formula  space group  system  method  result  lab value
tetragonal BaY4Ca intermetallic  P4/mmm, No. 123  -  HSEsol  density of states within about 0.2 eV of the Fermi energy 1.562 states/eV per atom  -
Ga2Al2AsBi3  P3m1  on the lattice of Ga2Al2AsSb3  DFT-PBEsol  density of states within about 0.2 eV of the Fermi energy 0.077 states/eV per atom  -
monoclinic Cu2MnSnSSe3  Cm, No. 8  -  r²SCAN+rVV10  density of states within about 0.2 eV of the Fermi energy 0.035 states/eV per atom; DOS spin polarization near E_F 56.25 %; maximum local spin moment 4.304 μB  -
Fe3Si  Fm-3m  -2.4% uniaxial strain along [001]  hybrid DFT (HSE06)  density of states within about 0.2 eV of the Fermi energy 0.279 states/eV per atom; DOS spin polarization near E_F -15.28 %; maximum local spin moment 2.957 μB; strain energy -38.14 meV per atom; axial stress under uniaxial loading (tensile positive) 9.744 GPa  unstrained Fe3Si (Fm-3m): ordered moment = 2.4 μB (for Fe)
tetragonal TaRu2Al intermetallic  I-4m2, No. 119  -  DFT-PBEsol  density of states within about 0.2 eV of the Fermi energy 0.540 states/eV per atom; average v_F 4.144 10⁵ m/s; polarization-averaged intraband plasma energy 4.398 eV; in-plane Drude plasma frequency 4.259 eV; free-carrier plasma energy in the c direction 4.664 eV; directionally averaged resistivity–mean free path product 12.47 10⁻¹⁶ Ω m²  -
tetragonal Sc3Li2Zn intermetallic  P4/mmm, No. 123  -  DFT (r2SCAN)  density of states within about 0.2 eV of the Fermi energy 1.101 states/eV per atom; Hill shear modulus 23.80 GPa; Young's modulus (Voigt–Reuss–Hill average) 60.82 GPa; stiffness matrix element C11 69.63 GPa; stiffness matrix element C12 41.56 GPa; stiffness matrix element C13 34.37 GPa  -
hexagonal LaCu2Al3 intermetallic  P6/mmm, No. 191  -  r²SCAN+rVV10  density of states within about 0.2 eV of the Fermi energy 0.275 states/eV per atom  -
CaMg2Pt3  P4/mmm  on the lattice of CaMg2Au3  DFT-PBEsol  density of states within about 0.2 eV of the Fermi energy 0.414 states/eV per atom  -